CsMg₃ZnAs₃ (space group Pmm2, orthorhombic) / r²SCAN+rVV10 shifted to the HSE06 gap / refractive index n_a at 589 nm 3.16 / refractive index along the b axis at 589 nm 3.13 / refractive index at 589 nm for light polarized along c 3.08
CaOBr₂ (space group Cm, monoclinic) / r²SCAN with spin–orbit coupling / spin-orbit-induced spin splitting in the valence band 0.00 meV / valence-band spin-splitting strength α_v 0.09 eV Å / CB spin splitting 0.00 meV / spin-splitting coefficient α_CB 0.07 eV Å
HfRuGa₂ (space group P2₁/m, monoclinic) / r2SCAN / nearest-neighbour Ga–Ga distance 2.48 angstrom / minimum ruthenium–gallium bond distance d_min 2.54 angstrom / minimum hafnium–ruthenium bond distance d_min 2.71 angstrom
InSb (space group P42/mnm) / r²SCAN+rVV10 / m_e* in the ab plane 0.022 m₀ / electron effective mass along [001] 0.023 m₀; vs observed: InSb (cubic, F-43m): electron mass = 0.014 m_e; InSb (zinc blende, F-43m): electron mass = 0.013 m_e (microwave cyclotron resonance)
CsAu2F7 (space group C2/c) / r2SCAN / average Cs Bader charge 0.96 e / average Au Bader charge 1.55 e / average F Bader charge -0.58 e
barium yttrium oxide (space group Pnma, orthorhombic) / r2SCAN / hole effective mass along c 2.6 m₀ / hole effective mass along b 2.8 m₀ / hole effective mass along [100] 4.9 m₀
Mg₂ZnInGa (space group P2₁/m, monoclinic) / r2SCAN / minimum zinc–gallium bond distance d_min 2.56 angstrom / minimum zinc–indium bond distance d_min 2.72 angstrom / minimum magnesium–zinc bond distance d_min 2.82 angstrom
CaLaMnFeO₆ (space group Pc, monoclinic) / r²SCAN+U / magnetic ordering (Curie) temperature 171 K / mean-field ordering temperature 262 K / θ_CW 208 K / bandwidth of spin-wave excitations 82 meV / spin-wave stiffness constant D 60 meV Å² / A_ex 1.7 pJ/m
Cs₂TlI₃ (space group Immm, orthorhombic) / r²SCAN+rVV10 / normalized first moment of the occupied I 5p projected density of states about the VBM -0.86 eV
Ca4EuO(BO3)3 (space group Cm) / r2SCAN / occupation n_2p per O atom 5.1 / normalized first moment of the occupied O 2p projected density of states about the VBM -2.82 eV
SrCr2PaO8 (space group I-4m2) / r²SCAN+U / enthalpy of formation -2.74 eV/atom
Ca₃Zn₃In₈ (space group Immm, orthorhombic) / r2SCAN / C_abs/V of a small sphere in water (400–700 nm) 11 μm²/μm³ / C_abs/V of a small sphere in water (700–1350 nm) 3.3 μm²/μm³
Sr3CaAg (space group Cm) / r2SCAN / net magnetic moment μ 0.05 μB/atom
Ba₃Ag₂Sn₇ (space group Cmmm, orthorhombic) / r2SCAN / ⟨V_Bader⟩(Ba) 28.0 Å³ / ⟨V_Bader⟩(Ag) 24.9 Å³ / ⟨V_Bader⟩(Sn) 32.7 Å³
AgBiO(SeO4) (space group C2/c) / r²SCAN shifted to the HSE06 gap / long-wavelength refractive index 2.10 / electronic contribution to the dielectric constant 4.41 / 589 nm refractive index 2.37 / zero-frequency electronic birefringence Δn(0) 0.227 / refractive-index anisotropy at 589 nm 0.630 / direct-transition absorption onset at α = 1 × 10⁴ cm⁻¹ 1.98 eV
RbYI4 (space group C2/c) / r²SCAN+rVV10 / occupation n_4p per Rb atom 6.0 / normalized first moment of the occupied Rb 4p projected density of states about the VBM -9.92 eV / occupation n_4d per Y atom 1.8 / occupation n_5p per I atom 5.4 / normalized first moment of the occupied I 5p projected density of states about the VBM -1.19 eV
VCr2Ge (space group Ama2) / r2SCAN / average V Bader charge 0.69 e / average Cr Bader charge 0.21 e / average Ge Bader charge -1.12 e
AuGeTe₃ (space group C2/m, monoclinic) / r²SCAN+rVV10 / ρλ product along the least favorable axis 153 ×10⁻¹⁶ Ω m²
Rb₂CeTe₃ (space group C2/m, monoclinic) / r²SCAN shifted to the HSE06 gap with spin–orbit coupling / long-wavelength refractive index 2.60 / electronic contribution to the dielectric constant 6.75 / 589 nm refractive index 2.47 / zero-frequency electronic birefringence Δn(0) 0.279 / refractive-index anisotropy at 589 nm 0.041 / direct-transition absorption onset at α = 1 × 10⁴ cm⁻¹ 1.32 eV
potassium metaborate (space group R3̄c, rhombohedral) / r2SCAN / energy separation between the two highest valence bands 0.06 eV
YZn₂Ge (space group P4/mmm, tetragonal) / r2SCAN / ⟨V_Bader⟩(Y) 15.0 Å³ / ⟨V_Bader⟩(Zn) 18.0 Å³ / ⟨V_Bader⟩(Ge) 23.6 Å³
LaRhIr₂ (space group R3̄m, rhombohedral) / r2SCAN / G-modulus 60.1 GPa / Young modulus 163 GPa / negative ratio of transverse to axial strain 0.36 / calculated density 14.2 g/cm³ / bulk modulus 189 GPa / elastic anisotropy index Aᵁ 0.60
PbNi₂F₉ (space group C2, monoclinic) / r²SCAN+U / minimum nickel–fluorine bond distance d_min 1.80 angstrom / minimum lead–fluorine bond distance d_min 2.07 angstrom
Na₂Sc₂USe₆ (space group C2/m, monoclinic) / r²SCAN+rVV10 / m_e* 12.00 m₀